| Compound | Space group | Case | Method | Remark | Result | observed |
|---|---|---|---|---|---|---|
| CaFeTeO$_{6}$ | No. 149 | spins parallel | DFT-r2SCAN | doubtful: the cell isn't fully relaxed | calculated band gap 0.53 eV | - |
| ordered Sn$_{0.25}$Ge$_{0.75}$ | No. 160 | at 1.5 GPa | DFT-r2SCAN | - | volume 25.2 Å³ per atom | - |
| C$_{4}$H$_{6}$N$_{2}$O$_{4}$ | No. 2 | at 3 GPa | r²SCAN+D3(BJ) | - | volume 7.7 Å³ per atom | C4H6N2O4 (P-1) at ambient pressure: volume = 9.08 Å³/atom (150 K, diffraction) |
| WRh$_{2}$Al | No. 123 | -2% biaxial strain in the (100) plane | mTASK | - | calculated band gap 0.00 eV | - |